Calculated properties

Formula & Space group & Theory & Calculated electronic band gap [eV] & observed \\
\hline
NiO2 & R-3m & HSE06 hybrid DFT & 2.70 & - \\
rubidium thallium copper fluoride RbTl$_2$Cu$_2$F$_7$ & I4/mmm & r2SCAN+U & 1.96 & - \\
Mg1 Se14 Si2 Y6 & P3 & r2SCAN meta-GGA & 2.29 & - \\
sodium lithium chromium fluoride NaLi$_2$CrF$_6$ & R3 & HSE06 hybrid DFT & 6.02 & - \\
RbSb3Se5 & Pnma & HSE06 hybrid DFT & 1.18 & - \\
rock-salt cerium monotelluride & - & r2SCAN+rVV10 & 0.00 & - \\
ruthenium rhodium gallium germanide RuRhGaGe & F-43m & HSE06 hybrid DFT & 0.00 & - \\
cesium sodium hafnium sulfide CsNaHfS$_3$ & Cmcm & HSE06 hybrid DFT & 2.93 & - \\
potassium protactinium plutonium sulfide K$_4$PaPu$_3$S$_8$ & R-3m & HSE06 hybrid DFT & 0.00 & - \\
Cl2 P1 S4 Tl5 & Amm2 & r2SCAN+rVV10 & 1.57 & - \\
barium yttrium fluoride Ba$_2$YF$_7$ & Pnma & HSE06 hybrid DFT & 8.27 & - \\
C$_{16}$H$_{23}$N$_3$O$_5$ & P1 & HSE06 hybrid DFT & 3.65 & - \\
intermetallic Ba$_6$RhPdIn & P312 & r2SCAN meta-GGA & 0.00 & - \\
strontium zinc arsenide Sr$_2$ZnAs$_2$ & Cmc2$_1$ & HSE06 hybrid DFT & 1.18 & - \\
KSr2TcO5 & Immm & r2SCAN meta-GGA & 0.00 & - \\
barium strontium magnesium phosphide BaSrMgP$_2$ & Cmc2$_1$ & HSE06 hybrid DFT & 1.80 & - \\
yttrium zinc germanide Y$_2$ZnGe$_2$ & P4/mbm & HSE06 hybrid DFT & 0.00 & - \\
barium strontium manganese telluride BaSrMnTe$_3$ & Pnma & HSE06 hybrid DFT & 2.08 & - \\
Cs3VCl7 & P4/mbm & HSE06 hybrid DFT & 1.95 & - \\
BaAlB4O8(OH)·H2O & C2/c & HSE06 hybrid DFT & 7.28 & - \\
Ge1 In2 Li2 S6 & Cc & HSE06 hybrid DFT & 3.13 & band gap = 3.45 eV \\
monoclinic SrPuI4 & C2/m, #12 & HSE06 hybrid DFT & 1.12 & - \\
NiAsSe & Pca21 & HSE06 hybrid DFT & 0.00 & - \\
zinc gallium tin antimonide ZnGaSnSb$_3$ & Imm2 & GW (G0W0 from HSE06) & 0.35 & - \\
barium strontium manganese sulfide BaSr$_2$MnS$_4$ & Cmcm & HSE06 hybrid DFT & 2.95 & - \\
AgBiSnS3 & P21/m & r2SCAN+rVV10 & 1.17 & - \\
monoclinic double perovskite strontium yttrium niobate & - & HSE06 hybrid DFT & 4.89 & band gap = 3.9 eV (powder, diffuse reflectance) \\
potassium plutonium oxide K$_3$PuO$_4$ & Cmmm & HSE06 hybrid DFT & 3.12 & - \\
strontium silver fluoride Sr$_2$AgF$_8$ & Immm & HSE06 hybrid DFT & 2.84 & - \\
yttrium nickel phosphide Y$_2$Ni$_8$P & Amm2 & r2SCAN meta-GGA & 0.00 & - \\
S8 Sn3 Te1 & R-3m & HSE06 hybrid DFT & 0.97 & - \\
Ra(IO3)2 & C2/c & r2SCAN meta-GGA & 4.19 & - \\